Simulation summary

L10 CoPt in P4/mmm; EAM (force field); mean atomic volume 12.9 Å3/atom [expt.: volume 13.34 Å³/atom (diffraction)]
TiGeSi2N4O2 in P1, ε_[010] = +1%, uniaxial; PBE; mean atomic volume 13.9 Å3/atom